Simulation summary

When Sn5SiGe6 (P3m1) is calculated with DFT (PBEsol), the cell length a is 4.262 Å and the unit-cell edge length c is 20.84 Å.
When NbMoAlC (P-6m2) is calculated with DFT (PBE), the cell length a is 3.076 Å and the unit-cell edge length c is 13.65 Å.
We ran DFT (PBE) on orthorhombic iron tetraboride and found that its cell length a is 4.532 Å, its lattice parameter b is 5.292 Å, its unit-cell edge length c is 3.005 Å, its density is 4.566 g/cm^3, its mean nearest-neighbour (NN) spacing is 1.767 Å and its minimum nearest-neighbour distance is 1.707 Å. In experiments on it, a = 4.579, b = 5.298, c = 2.999 Å (orthorhombic Pnnm, single crystal X-ray diffraction, on the paper's own axes).
We ran DFT (PBEsol) on TiWTe8 (P422) and found that its cell length a is 6.429 Å, its unit-cell edge length c is 6.784 Å, its density is 7.417 g/cm^3, its mean nearest-neighbour (NN) spacing is 2.821 Å and its minimum nearest-neighbour distance is 2.817 Å.
We ran r2SCAN meta-GGA on N substituting for O (site 2 of 3) in NaLaZr2O6 (Imm2) (1 in 18) and found that its cell length a is 5.776 Å, its lattice parameter b is 8.177 Å, its unit-cell edge length c is 5.768 Å, its average distance from the impurity site to the 2 nearest atoms is 2.156 Å and its per-atom volume change ΔV/V_0 is 0.759 %.
When Ba2HfTaO6 (P4/mmm) is calculated with DFT (PBE), the cell length a is 4.160 Å and the unit-cell edge length c is 8.339 Å.
We ran PBE+D3(BJ) on P substituting for Se in 1T-TiSe2 (P-3m1) (25% P) and found that its cell length a is 3.383 Å, its unit-cell edge length c is 5.725 Å, its average distance from the impurity site to the 3 nearest atoms is 2.477 Å and its per-atom volume change ΔV/V_0 is -7.732 %.
When Fe7Co4Ni3 (P4/mmm) is calculated with DFT (PBEsol), the cell length a is 2.854 Å and the unit-cell edge length c is 18.89 Å.